{"compound": "AlBN2", "space_group": "R3m", "system": "-1% biaxial strain in the (11-20) plane", "method": "mBJ", "calculated VBM–CBM gap [eV]": 4.54}
{"compound": "Ga3AlP4", "space_group": "I-42m", "method": "PBEsol+D3(BJ)", "calculated VBM–CBM gap [eV]": 1.47}
{"compound": "B2AsSb", "space_group": "R3m", "system": "at 4 GPa", "method": "DFT (PBEsol)", "calculated VBM–CBM gap [eV]": 0.55}
{"compound": "BN", "space_group": "Fmm2", "system": "at 4 GPa", "method": "GW (G0W0 from PBE)", "calculated VBM–CBM gap [eV]": 4.34, "expt.": "BN (hexagonal (α-BN), P63/mmc) at ambient pressure: band gap 6.0 eV (approximate)"}
{"compound": "SrGaSiH", "space_group": "P3m1", "method": "PBE0@PBE", "calculated VBM–CBM gap [eV]": 1.42}
{"compound": "Ge2SiC", "space_group": "P-4m2", "system": "-3% uniaxial strain along [001]", "method": "DFT (r2SCAN)", "calculated VBM–CBM gap [eV]": 0.00}
{"compound": "TiAg", "space_group": "P4/nmm", "method": "DFT (r2SCAN)", "calculated VBM–CBM gap [eV]": 0.00}
{"compound": "Be4Te3Se", "space_group": "P-43m", "method": "GW (G0W0 from PBE)", "calculated VBM–CBM gap [eV]": 2.71}
{"compound": "Ir", "method": "DFT (r2SCAN)", "calculated VBM–CBM gap [eV]": 0.00, "expt.": "band gap 0 eV (a metal, no gap)"}
{"compound": "TaVC2", "space_group": "R3m", "system": "at the lattice parameters of TaSiC2", "method": "DFT (r2SCAN)", "calculated VBM–CBM gap [eV]": 0.00}
{"compound": "beta-Li3Sb", "method": "GW (G0W0 from PBEsol)", "calculated VBM–CBM gap [eV]": 1.29, "expt.": "band gap 1.25 eV (β)"}
{"compound": "half-Heusler ScNiSb", "space_group": "F-43m", "system": "under biaxial strain of -0.5% in the (111) plane", "method": "GW (G0W0 from PBEsol)", "calculated VBM–CBM gap [eV]": 0.60, "expt.": "unstrained ScNiSb (F-43m): band gap 0.38 eV (Arrhenius fit of resistivity)"}
{"compound": "K4BeAs2", "space_group": "R-3m", "method": "SCAN", "calculated VBM–CBM gap [eV]": 1.32}
{"compound": "zinc-blende AlP", "space_group": "F-43m", "method": "GLLB-SC", "calculated VBM–CBM gap [eV]": 2.77, "expt.": "band gap 2.45 eV (zincblende, 298 K, indirect)"}
{"compound": "AlBNP", "space_group": "P3m1", "method": "optB88-vdW", "calculated VBM–CBM gap [eV]": 1.50}
{"compound": "ZnO", "system": "under biaxial strain of +0.75% in the (0001) plane", "method": "PBE0@PBE", "calculated VBM–CBM gap [eV]": 3.33, "expt.": "unstrained ZnO (P63mc): band gap 3.37 eV (300 K)"}
{"compound": "ZnGeN2", "space_group": "R-3m", "system": "(0001)-plane biaxial strain: +2.4%, cell clamped out of plane", "method": "DFT (PBEsol)", "calculated VBM–CBM gap [eV]": 0.55, "expt.": "unstrained ZnGeN2 (Pna21): band gap 3.2 eV"}
{"compound": "AlN", "method": "DFT (PBE)", "calculated VBM–CBM gap [eV]": 4.18, "expt.": "band gap 5.9 eV (wurtzite, 300 K)"}
{"compound": "ZnSe", "method": "GW (G0W0 from PBE)", "calculated VBM–CBM gap [eV]": 2.39, "expt.": "band gap 2.7 eV (bulk)"}
{"compound": "B2PSb", "space_group": "R3m", "method": "GW (G0W0 from PBE)", "calculated VBM–CBM gap [eV]": 0.84}
{"compound": "zinc-blende InP", "space_group": "F-43m", "system": "-2.25% uniaxial strain along [001], other dimensions held", "method": "revPBE", "calculated VBM–CBM gap [eV]": 0.45, "expt.": "unstrained InP (zincblende, F-43m): band gap 1.42 eV"}
{"compound": "L12 ScIn3", "method": "vdW-DF-C09", "calculated VBM–CBM gap [eV]": 0.00}
{"compound": "TiSiC2", "space_group": "R3m", "method": "GW (G0W0 from PBE)", "calculated VBM–CBM gap [eV]": 1.74}
{"compound": "α-GeTe", "system": "at 2 GPa", "method": "B3PW91", "calculated VBM–CBM gap [eV]": 1.08, "expt.": "GeTe (R3m) at ambient pressure: optical gap 0.8 eV (crystalline, approximate absorption edge, probably Burstein-shifted above the true gap)"}